At the PET-OMAD-S (machine-learned potential) level, antimony trifluoride (space group Fm-3m) shows a V/N of 11.0 Å³/atom. As measured, SbF3 (Ama2) has a volume of 16.76 Å³/atom (diffraction).
According to PBE, FeLuO3 (space group P6_3cm) (-0.8% strain applied along the [0001] axis) has a largest single-site spin moment (m_max) of 3.483 Bohr magnetons, a strain energy per atom of 0.308 meV atom⁻¹ and a uniaxial stress (tension positive) of -1.305 GPa. In the lab, FeLuO3 (P63cm) shows an ordered moment of 2.84 μB (for Fe, at 6 K, by neutron diffraction, on a bulk sol-gel sample).
According to rSCAN, GaInO3 (space group C2/m) (remark: doubtful) has a hole effective mass (harmonic mean over directions) of 1.698 m₀.
According to LDA, KGeI3 (space group R3m) has a calculated direct band gap of 1.041 eV.
According to PET-OMAD-S (machine-learned potential), CHf4N5Ti2 (space group P-3m1) has a bulk modulus K of 246 GPa.
According to LDA, SSnTe (space group P3m1) has a density of states within about 0.2 eV of the Fermi energy of 0.320 states/eV per atom.
At the PBE level, ordered InP0.5Sb0.5 (space group P-4m2) shows a V/N of 31.2 Å³/atom.
At the HSE06 level, AlB5N6 (space group Amm2) (pressure: 8 GPa) shows a calculated direct band gap of 3.786 eV.
According to r²SCAN, hexagonal WO3 (space group P6/mmm) (at 6 GPa) has a hole effective mass (harmonic mean over directions) of 1.839 m₀.
According to PBE, GeO6SnZn2 (space group R3) (+2.25% (0001) biaxial strain) has a V/N of 11.5 Å³/atom.
At the PW91 level, AlAsGaSb (space group P3m1) shows a ΔE_f of -0.24 eV/atom.
At the r²SCAN level, ZrTa3C4 (space group C2/m) shows a density of states within about 0.4 eV of the Fermi energy of 0.274 states/eV per atom.
At the PET-OMat-S (machine-learned potential) level, CoMnNi6 (space group P4/mmm) (remark: without LO-TO splitting) shows a highest phonon wavenumber at q = 0 (without LO–TO splitting) of 279 cm^-1.
According to PBEsol, a 2D form of GaInSSe (remark: doubtful) has an ionization energy of 5.78 eV.
At the r²SCAN level, Cu2ZrP2 (space group P-3m1) shows a density of states within about 0.2 eV of the Fermi energy of 0.118 states/eV per atom.
At the PET-OMat-S (machine-learned potential) level, AgCoCu2 (space group P2/m) shows a ΔE_f of 0.27 eV/atom.
According to PBEsol, HfO8Ti2V (space group P2) (+1.6% (010) biaxial strain) has a lattice parameter a of 4.684 Å, a cell length b of 5.423 Å, a cell length c of 5.036 Å, a ρ of 5.885 g/cm^3, a mean NN distance of 1.889 Å and a shortest Ti nearest-neighbour distance of 1.871 Å.
According to LDA, AlN4ScY2 (space group R-3m) (+1.5% (10-10) biaxial strain) has a strain energy per atom of 6.231 meV atom⁻¹ and an average in-plane normal stress (+ tensile, − compressive) of 5.528 GPa.
According to PET-MAD-S 1.6+D3(BJ) (machine-learned potential), a 2D form of SSeSn (biaxially strained in plane by +2.4%) (remark: without LO-TO splitting) has a highest phonon wavenumber at q = 0 (without LO–TO splitting) of 321 cm^-1.
At the PBEsol+D3(BJ) level, lithium indium oxide (space group I4_1/amd) (-3% (001) biaxial strain) shows a hole effective mass (harmonic mean over directions) of 0.885 m₀, a strain energy per atom of 18.06 meV atom⁻¹ and an average in-plane normal stress (+ tensile, − compressive) of -8.752 GPa.
According to r²SCAN, ordered W0.5Mo0.5O2 (space group Cmmm) (+1.5% strain applied along the [010] axis) has a V/N of 11.1 Å³/atom.
According to SevenNet-l3i5 (machine-learned potential), Al2C2Cr2HfNb (space group P3m1) has a bulk modulus K of 167 GPa.
According to WC, Li2CdNb2O7 (space group I4/mmm) (remark: doubtful) has a hole effective mass (harmonic mean over directions) of 2.208 m₀.
At the PBEsol level, ordered Hf0.25Ti0.75N (space group Pm-3m) shows a V/N of 9.9 Å³/atom.
At the PBE level, GeO6Si2 (space group C222) (remark: doubtful: it includes the strain energy of another functional's geometry) shows a ΔE_f of -2.38 eV/atom.
At the rVV10 level, Ge2SSe3Sn2 (space group Pm) (under biaxial strain of +3% in the (001) plane, other dimensions fixed) shows a calculated E_g of 0.96 eV.
According to r²SCAN, Cd2GeO6Si (space group R3) (+2.4% strain applied along the [0001] axis) has a strain energy per atom of 4.218 meV atom⁻¹ and a uniaxial stress (tension positive) of 5.191 GPa.
According to PBEsol, GaIn2S3 (space group Immm) (+1.5% (001) biaxial strain) has a density of states within about 0.2 eV of the Fermi energy of 0.312 states/eV per atom.
At the PBE level, ordered Hf0.25Zr0.75O2 (space group Amm2) (+0.75% strain applied along the [010] axis) shows a maximum first-shell Hf–neighbour separation r_max of 2.080 Å and a ⟨ε_⊥⟩ of -0.260 %.
At the LDA level, GaGe2SbTe5 (space group P3m1) (P3m1 chemical order, 10% hetero-pairs) shows a V/N of 27.2 Å³/atom.
According to GFN1-xTB (tight binding), silicon carbide (space group Imm2) (-1.5% (001) biaxial strain) has a strain energy per atom of 5.115 meV atom⁻¹ and an average in-plane normal stress (+ tensile, − compressive) of -4.773 GPa.
According to TPSS, S2SeTeZn4 (space group Pmm2) (under biaxial strain of -3% in the (010) plane, other dimensions fixed) has a strain energy per atom of 29.90 meV atom⁻¹ and an average in-plane normal stress (+ tensile, − compressive) of -4.966 GPa.